We ran GGA-PBE on Tl3PS4 (Pnma) and found that its lattice constant b is 11.139 Å. As measured, it has a = 8.733, b = 10.849, c = 8.959 Å (diffraction, on the paper's own axes).